Calculated properties

1. Rh₃Ta (P6₃/mmc): PET-OMat-S (machine-learned potential) volume 14.8 A^3/atom; vs expt.: Rh3Ta (Pm-3m): volume 14.38 Å³/atom (diffraction)
2. NiLaSb₂ (P4/nmm), (110) biaxial strain, ε_∥ = +1%, ε_⊥ = 0: SevenNet-0 (machine-learned potential) strain energy 2.180 meV/atom, avg. in-plane stress (+ = tension) 1.392 GPa
3. GeSeSO₈ (Cm): rVV10 volume 13.5 A^3/atom
4. Zn₂Au₂Ba (I4/mmm): PET-OMAD-S (machine-learned potential) lowest Γ-point phonon frequency excluding acoustic modes (imaginary reported as negative) 50.14 cm-1
5. GaNi₂La (R3̄m), constrained to the LaNi₂Si lattice: WC (remark: doubtful: the average over energy may be far from the value at the Fermi level itself, and can even change the other way) average DOS within approximately ±0.2 eV of the Fermi level 0.734 states/eV per atom
6. Mg2LuZn4 (I4/mmm): HSEsol+SOC theoretical band gap 0.00 eV
7. SnGe₄C (I4̄m2), pressurized to 3 GPa: r²SCAN average DOS within approximately ±0.2 eV of the Fermi level 0.160 states/eV per atom
8. ZrS2Br2 (C2/m), -1% biaxial strain in the (001) plane: HSE06+D3 volume 26.8 A^3/atom